Simulation summary

Q: What does mBJ give for YNbO4 (space group Cmmm)?
A: The mh* (harmonic average over directions) is 2.857 m_0.

Task: estimate the GGA-PBEsol result for MgCdCo2O4 (space group Pm).
Answer: magnetic moment 0.75 μB/atom

Task: estimate the DFT-LDA result for CdCl2 (space group Pnnm) (on the lattice of CaCl2).
Answer: θD from elastic constants 192.8 K

Q: What does r2SCAN meta-GGA give for GeHfO4 (space group P-421m)?
A: The volume per atom is 10.9 Å^3/atom.
As measured, GeHfO4 (I41/a) has a volume of 10.34 Å³/atom (diffraction).

Task: estimate the GGA-PBE result for Sn4S5Se3 (space group Cm).
Answer: volume per atom 26.0 Å^3/atom

Q: What does RPBE give for TiPbO2Se (space group P4mm)?
A: The volume per atom is 18.7 Å^3/atom.

Task: estimate the DFT-LDA result for rutile-type rhodium(IV) oxide (uniaxially strained by +0.75% along [110]).
Answer: DOS near EF (about ±0.2 eV) 0.579 states/eV per atom, energy difference ΔE with respect to the unstrained lattice 0.850 meV/atom and uniaxial tensile stress (negative in compression) 3.440 GPa

Task: estimate the GFN1-xTB (tight binding) result for 2H-carborundum (space group P63mc) (uniaxially strained by -1.5% along [11-20]).
Answer: mh* (harmonic average over directions) 1.057 m_0, energy difference ΔE with respect to the unstrained lattice 2.849 meV/atom and uniaxial tensile stress (negative in compression) -5.383 GPa
Measurements on unstrained SiC (alpha, wurtzite, P63mc) find a hole mass of 1 m_e (300 K).

Q: What does PET-OMat-S (machine-learned potential) give for BiRuAl2O6 (space group R3)?
A: The elastic stiffness c44 is 66.25 GPa.

Task: estimate the GGA-PBEsol result for MgCdSn2O6 (space group R3) (at 5 GPa).
Answer: relative volume change -3.276 %

Task: estimate the rev-vdW-DF2 result for a nanosheet of GeSb2Se4 (in-plane εxx = εyy = -0.75%) (remark: doubtful).
Answer: IP 5.76 eV

Task: estimate the GGA-PBEsol result for AlGaAsSb (space group R3m) (biaxially strained by +3% in the (0001) plane, cell otherwise fixed) (remark: doubtful: the gap is so narrow that the bands may be inverted).
Answer: mh* (harmonic average over directions) 0.071 m_0

Q: What does PBE+U give for FeCoCuF6 (space group P321)?
A: The magnetic moment is 0.22 μB/atom.

Task: estimate the HSE06@PBE result for AlAs (aluminium arsenide).
Answer: computed direct gap Eg,dir 2.770 eV
Measurements on it find a smallest direct gap of 3.02 eV (at room temperature).

Q: What does PBE+D3(BJ) give for BiSb3SeTe5 (space group R3m) (uniaxially strained by +3% along [1-100])?
A: The energy difference ΔE with respect to the unstrained lattice is 4.379 meV/atom and the uniaxial tensile stress (negative in compression) is 1.510 GPa.

Q: What does GGA-PBEsol give for LiSi2 (space group I4/mcm)?
A: The volume per atom is 13.6 Å^3/atom.

Task: estimate the LAK result for mullite-type Al4Bi2O9.
Answer: computed direct gap Eg,dir 3.308 eV

Q: What does DFT-LDA give for SnCa3I8 (space group P3m1) ((0001)-plane biaxial strain: +0.5%)?
A: The energy difference ΔE with respect to the unstrained lattice is 0.221 meV/atom and the average in-plane normal stress (+ tensile, − compressive) is 0.185 GPa.

Q: What does PET-OMat-S (machine-learned potential) give for TaWMo2Si8 (space group Pmmm) (+1.5% biaxial strain in the (100) plane)?
A: The volume per atom is 14.2 Å^3/atom.

Task: estimate the DFT-LDA result for YAg4In (space group F-43m) (-0.5% biaxial strain in the (001) plane).
Answer: density 9.422 g cm⁻³, average nearest-neighbour interatomic distance 2.848 Å, shortest Ag–neighbor distance in the first coordination shell 2.690 Å, longest center-to-vertex distance in the Ag coordination polyhedron 2.711 Å and strain along the (001) plane normal 0.559 %

Task: estimate the PBE+D4 result for alpha-magnesium dihydride (under 16 GPa pressure).
Answer: volume per atom 7.9 Å^3/atom
As measured, MgH2 (P42/mnm) at ambient pressure has a volume of 10.27 Å³/atom (diffraction).

Q: What does GGA-PBEsol give for YZrPt4 (space group F-43m) (at 10 GPa)?
A: The length of lattice vector a is 7.404 Å, the density is 15.71 g cm⁻³, the average nearest-neighbour interatomic distance is 2.767 Å, the shortest Zr–neighbor distance in the first coordination shell is 3.069 Å, the longest center-to-vertex distance in the Zr coordination polyhedron is 3.206 Å and the relative volume change is -4.316 %.

Q: What does r2SCAN meta-GGA give for C49 hafnium disilicide?
A: The density is 8.024 g cm⁻³, the average nearest-neighbour interatomic distance is 2.554 Å, the length of lattice vector a is 3.656 Å, the b lattice parameter is 14.59 Å, the lattice parameter c is 3.642 Å and the average of the 10 shortest interatomic distances from the Hf site is 2.781 Å.
Measurements on it find a density of 8.03 g/cm³ (orthorhombic, theoretical (X-ray) density) and a = 3.677, b = 14.55, c = 3.649 Å (X-ray diffraction, on the paper's own axes).

Task: estimate the PET-OMAD-S+D3(BJ) (machine-learned potential) result for Ga3AlN4 (space group P3m1) (-2.25% uniaxial strain along [0001]).
Answer: volume per atom 10.8 Å^3/atom

Q: What does GGA-PBEsol give for Ti2ScKO6 (space group Amm2)?
A: The ΔEf is -2.98 eV/atom.

Q: What does r2SCAN meta-GGA give for Nb3CrN4 (space group C2/m) (remark: not the ground state; doubtful: it includes the strain energy of another functional's geometry)?
A: The ΔEf is -1.01 eV/atom.

Task: estimate the GGA-PBEsol result for AlGa2BP4 (space group Pm) ((001)-plane biaxial strain: -3%).
Answer: length of lattice vector a 5.917 Å, b lattice parameter 3.544 Å, lattice parameter c 6.508 Å, density 3.663 g cm⁻³, average nearest-neighbour interatomic distance 2.139 Å and shortest Al–neighbor distance in the first coordination shell 2.288 Å

Q: What does GGA-PBE give for AgCuS (copper silver sulfide) (space group Cmcm) ((001)-plane biaxial strain: +1.5%)?
A: The minimum optical phonon frequency ω_min at the Γ point (imaginary modes negative) is 39.83 1/cm.

Q: What does CHGNet 0.3.0 (machine-learned potential) give for Ni10ZrBa (space group P6/mmm) ((0001)-plane biaxial strain: +1%)?
A: The volume per atom is 14.1 Å^3/atom.

Task: estimate the Stillinger-Weber (force field) result for wurtzite mercury(II) telluride (space group P63mc).
Answer: volume per atom 33.7 Å^3/atom
In experiments on HgTe (F-43m), the volume is 33.70 Å³/atom (diffraction).

Q: What does DFT-LDA give for VScCl6 (space group P-31m)?
A: The DOS near EF (about ±0.2 eV) is 0.771 states/eV per atom, the DOS spin polarization near EF is 99.98 % and the maximum site-projected spin moment is 1.685 Bohr magnetons.

Q: What does WC give for TaNbN2 (space group P-6m2)?
A: The DOS near EF (about ±0.2 eV) is 0.186 states/eV per atom and the mean magnitude of the group velocity on the Fermi surface is 4.684 10⁵ m/s.